Calculated properties

PBE predicts that Na₃LiBrCl₃ in Imm2, #44 has a V/N of 29.1 Å³/atom.
PET-OMat-S (machine-learned potential) predicts that CoNi3Al4 in P4/mmm (+0.75% biaxial strain in the (001) plane) has a V/N of 12.0 Å³/atom.
PBEsol gives ordered Mg₀.₂Zn₀.₈O in I4̄m2, #119 ((110) plane strained biaxially by +1%) a V/N of 11.9 Å³/atom.
LDA predicts that TiTa₂Si₆ in C222, #21 has a V/N of 13.9 Å³/atom.
WC gives In₃PSb₂ in I4̄m2, #119 a V/N of 31.1 Å³/atom.
SevenNet-l3i5 (machine-learned potential) predicts that rock salt cerium monosulfide has a V/N of 22.9 Å³/atom. In the lab, it shows a volume of 24.11 Å³/atom (diffraction).
PET-OMAD-S (machine-learned potential) predicts that Pt₂Pb₇Sn in Cm, #8 ((001) plane strained biaxially by +1%) has a V/N of 26.7 Å³/atom.
MACE-MPA-0 (machine-learned potential) gives Co₂PtPd₃Ni₆ in Pmm2, #25 a V/N of 12.6 Å³/atom.
PET-OMAD-S (machine-learned potential) gives ZrTiSi2 in Pmn21 (-4.5% uniaxial strain along [010]) a V/N of 15.6 Å³/atom.
rSCAN gives Li₂RhGa in F4̄3m, #216 a V/N of 13.2 Å³/atom. Experiment gives it a volume of 13.72 Å³/atom (diffraction).
optB88-vdW gives Nb₄AlTe₈ in F4̄3m, #216 ((111) plane strained biaxially by -1.5%) a V/N of 27.6 Å³/atom.
PBEsol predicts that barium tin oxide (BaSnO₃) in P6₃/mmc, #194 has a V/N of 14.6 Å³/atom. When BaSnO3 (Pm-3m) is measured, the volume is 13.87 Å³/atom (diffraction).
GFN1-xTB (tight binding) gives ordered MoS₁.₅Se₀.₅ in P3̄m1, #164 (remark: doubtful: it relaxed to a cell whose proportions differ from the given one's by over 8%) a V/N of 18.5 Å³/atom.
PBEsol predicts that BaSrTi2O6 in P4/mmm (-1% uniaxial strain along [001]) has a V/N of 12.1 Å³/atom.
PBEsol predicts that ordered Mg₀.₅Zn₀.₅Se in P4̄m2, #115 has a V/N of 24.2 Å³/atom.
SevenNet-0+D3(BJ) (machine-learned potential) predicts that Cd₂Zn₂S₃Se in R3m, #160 (uniaxially strained by -1.5% along [0001]) has a V/N of 22.9 Å³/atom.